Simulation summary

## wurtzite ZnS in P63mc
LDA results
volume: 18.5 Å³ per atom
measured: volume 19.81 Å³/atom (diffraction)

## 2H-CuScO2 in P63/mmc
LDA results
volume: 12.1 Å³ per atom
measured: volume 12.79 Å³/atom (250 K, diffraction)

## trigonal WNbCSi in #156
r2SCAN results
resistivity times mean free path, ρλ (in the basal plane): 12.62 10⁻¹⁶ Ω m²
resistivity times mean free path, ρλ (along c): 11.24 10⁻¹⁶ Ω m²

## hexagonal LiAg in #187, fixed LiPt cell
r2SCAN results
density of states within about 0.2 eV of the Fermi level: 0.291 states/eV per atom
mean Fermi velocity: 10.51 10⁵ m/s
Drude plasma energy (mean over directions): 8.189 eV
Drude plasma energy (in the basal plane): 8.507 eV
Drude plasma energy (along c): 7.511 eV
resistivity times mean free path, ρλ (mean over directions): 8.361 10⁻¹⁶ Ω m²

## orthorhombic GeSi3 in #42, -1% [100] uniaxial strain
PET-OMat-S (machine-learned potential) results
volume: 22.2 Å³ per atom

## rock-salt NaF in Fm-3m, -3% uniaxial strain along [110], other dimensions held
r2SCAN+D4 results
hole mass (harmonic mean over directions): 2.316 m_e
energy relative to the unstrained cell: 4.205 meV/atom
uniaxial stress, positive in tension: -3.526 GPa

## tetragonal GaAl2P2N in #119
PBEsol+D3(BJ) results
hole mass (harmonic mean over directions): 0.254 m_e

## WC-type NbN in P-6m2, -1% uniaxial strain along [11-20]
r2SCAN results
volume: 10.8 Å³ per atom
measured: unstrained NbN (P-6m2): volume 10.44 Å³/atom (diffraction)